Simulation summary

With HSE06, we obtain for NiAs-type MgTe in P63/mmc (+1% uniaxial strain along [11-20]) a V/N of 26.1 Å^3/atom. As measured, unstrained MgTe (P63mc) has a volume of 32.42 Å³/atom (diffraction).
Calculations on Cd2MnO3 in P-3m1 with PBEsol yield a V/N of 12.2 Å^3/atom.
With r²SCAN, we obtain for Ca3Au2Zn2Sb4 in P-3m1 a V/N of 25.8 Å^3/atom.
Calculations on Cu4RuAl5 in P4/mmm with PET-OMat-S (machine-learned potential) yield a V/N of 13.3 Å^3/atom.
Calculations on ordered LaCo2In0.5Ga1.5 in P-4m2 (uniaxial strain ε = +1% along [001]) with MACE-MPA-0 (machine-learned potential) yield a V/N of 18.2 Å^3/atom.
With PBEsol, we obtain for NaNbWO6 in P-421m (-1% isotropic strain within the (001) plane) a V/N of 12.3 Å^3/atom.
With LDA, we obtain for ordered AgIn0.5Ga0.5O2 in P-3m1 a V/N of 12.9 Å^3/atom.
Calculations on C12H12N2Te2 in P-1 (uniaxial strain ε = +1.5% along [001]) with rVV10 yield a V/N of 11.3 Å^3/atom. In the lab, unstrained C12H12N2Te2 (P-1) shows a volume of 11.63 Å³/atom (93 K, diffraction).
Calculations on InGa2S3 in C2/m with r²SCAN+D3(BJ) yield a V/N of 23.2 Å^3/atom.
Calculations on Cu3Sc3SiSe8 in P-4 with PET-MAD-S 1.6 (machine-learned potential) yield a V/N of 24.6 Å^3/atom.
With r²SCAN+rVV10, we obtain for Pb2Zn5S7 in R3m a V/N of 22.6 Å^3/atom.
Calculations on ordered Sn0.75Si0.25C in P-6m2 with r²SCAN+rVV10 yield a V/N of 15.7 Å^3/atom.
Calculations on NaCu2VS4 in P-42m with HSE06 yield a V/N of 25.4 Å^3/atom.
With r²SCAN+SOC, we obtain for Nb2Ti3V4 in P-3m1 a V/N of 15.6 Å^3/atom.
Calculations on Nb6Cr in C2/m (+1% isotropic strain within the (010) plane) with GFN1-xTB (tight binding) yield a V/N of 17.6 Å^3/atom.
With MACE-MPA-0+D3(BJ) (machine-learned potential), we obtain for C2HCl5 in Pnma a V/N of 21.7 Å^3/atom.
Calculations on TlF in P63/mmc with rev-vdW-DF2 yield a V/N of 26.1 Å^3/atom. Experiment gives TlF (Pma2) a volume of 20.52 Å³/atom (diffraction).
With MACE-MPA-0 (machine-learned potential), we obtain for Na6HgSn2 in C2/m (remark: doubtful: it relaxed to a cell whose proportions differ from the given one's by over 8%) a V/N of 29.8 Å^3/atom.
Calculations on CsLaS2 in R-3m (+0.8% biaxial strain in the (11-20) plane) with PET-OMat-S (machine-learned potential) yield a V/N of 33.5 Å^3/atom.
Calculations on C24H56BiI9N4 in P-1 (+3% uniaxial strain along [010]) with PBEsol yield a V/N of 12.7 Å^3/atom. When unstrained C24H56BiI9N4 (P-1) is measured, the volume is 12.49 Å³/atom (290 K, diffraction).
With SCAN, we obtain for ordered Ge0.5Si0.5O2 in P-421m (+1.6% isotropic strain within the (001) plane) a V/N of 8.8 Å^3/atom.
With MACE-MPA-0 (machine-learned potential), we obtain for MnPtO3 in R-3 a V/N of 11.9 Å^3/atom.
Calculations on Sb4Te3 in R-3m (-2.25% biaxial strain in the (0001) plane) with optPBE-vdW yield a V/N of 33.4 Å^3/atom. As measured, unstrained Sb4Te3 (R-3m) has a volume of 31.50 Å³/atom (293 K, diffraction).
With PBEsol, we obtain for ordered Hf1.5Zr0.5CS in P-6m2 (P-6m2 ordered phase, 20% dissimilar pairs) a V/N of 14.6 Å^3/atom.